First-principles data

DFT-r2SCAN gives tetragonal Co<sub>5</sub>SiB<sub>2</sub> (space group I4/mcm, #140) an E<sub>form</sub> of -0.25 eV atom⁻¹.
DFT-r2SCAN predicts that CuTa2S4 (space group P3m1) has an E<sub>form</sub> of -1.05 eV atom⁻¹.
DFT-r2SCAN gives hexagonal barium indium aluminum oxide (Ba<sub>2</sub>InAlO<sub>5</sub>) (space group P6<sub>3</sub>/mmc, #194) a mass density of 5.61 g/cm^3, a decomposition energy ΔE<sub>d</sub> (compound minus competing phases) of 18 meV per atom and a cohesion energy of 5.48 eV atom⁻¹.
DFT-HSE06 gives triclinic Rb<sub>2</sub>Te<sub>3</sub>O<sub>7</sub> (space group P-1, #2) a calculated E<sub>g</sub>^dir of 4.42 eV and a calculated band-gap energy (incl. SOC) of 4.38 eV.
DFT-HSE06 gives monoclinic NaC<sub>5</sub>H<sub>2</sub>O<sub>5</sub>N<sub>3</sub>·2H<sub>2</sub>O (space group P2<sub>1</sub>/m, #11) a volume of 11.4 Å^3/atom. When it is measured, the volume is 10.46 Å³/atom (295 K, diffraction).
r2SCAN+rVV10 gives orthorhombic cesium telluride (Cs<sub>2</sub>Te<sub>3</sub>) (space group Cmc2<sub>1</sub>, #36) a volume of 44.8 Å^3/atom.
DFT-r2SCAN predicts that orthorhombic Mg<sub>5</sub>NbRh<sub>6</sub> intermetallic (space group Cmmm, #65) has a net magnetization of 0.00 μB per atom.
DFT-HSE06 gives rhombohedral lead lanthanum yttrium oxide (PbLa<sub>7</sub>Y<sub>24</sub>O<sub>48</sub>) (space group R-3, #148) (remark: the magnetic order is undecided) a highest magnetic moment on any atom of 0.18 μB and a volume magnetization μ<sub>0M</sub> of 0.01 T.